First-principles data

Within PBEsol, hexagonal zinc(II) sulfide (at 2.5 GPa) is found to have a bulk modulus of 90 GPa. As measured, ZnS (P63mc) at ambient pressure has a bulk modulus of 76 GPa (single crystal). Within PBE+D3(BJ), CdZnS2 [#115] (+2.4% biaxial strain in the (001) plane, other dimensions held) is found to have an E(ε) − E(0) of 10.65 meV per atom and a mean biaxial stress (tension positive) of 3.005 GPa. Within PBE, cubic antiperovskite MgCNi3 (+2% biaxial strain in the (001) plane, other dimensions held) is found to have a density of states within about 0.2 eV of the Fermi energy of 0.895 states/eV per atom, an E(ε) − E(0) of 10.83 meV per atom and a mean biaxial stress (tension positive) of 7.444 GPa. θ-Al2Cu [#140] (at 3 GPa) was studied in PBEsol, where its ΔV/V_0 equals -2.582 %. LaPd2 [#191] (on the lattice of LaCu2) was studied in PBE, where its density of states within about 0.2 eV of the Fermi energy equals 0.690 states/eV per atom and its Fermi-surface average of v_F equals 3.888 10⁵ m/s. Within PBEsol, lead metatantalate [#162] is found to have a bulk modulus of 104 GPa. Within r2SCAN, cubic trilithium antimonide (+1.6% biaxial strain in the (001) plane, other dimensions held) is found to have a mean nearest-neighbor separation of 2.859 Å, a d_min(Sb–first shell) of 2.859 Å and a longest center-to-vertex distance in the Sb coordination polyhedron of 2.859 Å. Within r2SCAN, Ru2GeTa [#123] is found to have a total magnetic moment per atom of 0.19 μ_B/atom. zinc-blende indium(III) phosphide (at 6 GPa) was studied in GW (G0W0 from LDA), where its calculated band-gap energy equals 1.71 eV. When InP (zinc blende, F-43m) at ambient pressure is measured, the band gap is 1.34 eV (300 K). Within PBEsol, bromargyrite (silver(I) bromide) is found to have a VRH Poisson's ratio of 0.406, a longitudinal wave speed c_L in a polycrystal of 3.125 km/s, a speed of sound (shear waves, polycrystal) of 1.245 km/s and a Θ_D (elastic) of 148.1 K. In the lab, AgBr (Fm-3m) shows a Poisson's ratio of 0.399 (rock salt, single crystal, 300 K, Hill average of measured single-crystal constants, ultrasonic pulse), a longitudinal speed of sound of 2.9 km/s and a Debye temperature of 144 K (298 K, calorimetric, fitted to room-temperature data). Within PBE+D3(BJ), cubic rubidium sulphide (+1.6% biaxial strain in the (001) plane) is found to have an electron effective mass m* of 0.34 m0. InAlO3 [#160] (-1.5% biaxial strain in the (0001) plane) was studied in HSE06@PBE, where its calculated lowest direct bandgap equals 4.359 eV. zinc-blende cadmium(II) selenide [#216] (+0.5% biaxial strain in the (001) plane) was studied in bond-order (force field), where its atomic volume equals 27.7 Å3/atom. Experiment gives unstrained CdSe (P63mc) a volume of 28.05 Å³/atom (diffraction). MgZn2O3 [#139] (-2.25% uniaxial strain along [001]) was studied in PBEsol, where its lowest zone-center optical phonon frequency (negative if imaginary) equals 125.8 cm^-1, its Tr(κ_L)/3 at 300 K equals 11.46 W/m-K, its κ_ph(300 K) perpendicular to the c axis equals 11.86 W/m-K and its Tr(κ_L)/3 at 300 K with zero isotopic mass variance equals 11.60 W/m-K. chalcopyrite lithium aluminum ditelluride was studied in HSE06@PBE, where its calculated band-gap energy equals 2.98 eV. LaAgPb2 [P4/nmm] (on the lattice of LaAgSb2) was studied in r2SCAN, where its density of states within about 0.2 eV of the Fermi energy equals 0.510 states/eV per atom.